DD-RSH-CAM gives Ca3SeC3 in P-6m2 a calculated band gap of 2.36 eV.
HSE06 gives rhombohedral SrSb2SnO6 in R3, rhombohedral (+1.5% uniaxial strain along [0001]) a calculated band gap of 4.27 eV.
SCAN predicts that monoclinic Rb2YScSe4 in P2/m, monoclinic has a calculated band gap of 1.99 eV.
In the lab, Ge2SSe (alloy, Pnma) at ambient pressure shows a band gap of 1.38 eV (polarised absorption and photoreflectance). HSE03 predicts that Ge2SSe in I41/amd (at 2 GPa) has a calculated band gap of 0.00 eV.
HSE06 predicts that AlPS4 in I-4 (-3% biaxial strain in the (001) plane) has a calculated band gap of 3.47 eV.
HSE03 gives monoclinic Zr2S2SeTe in Cm, monoclinic a calculated band gap of 0.62 eV.
evGW0@r²SCAN gives antifluorite dipotassium oxide a calculated band gap of 3.42 eV.
HSE06 predicts that tetragonal IrRh2Ga3 in P4/mmm, tetragonal has a calculated band gap of 0.00 eV.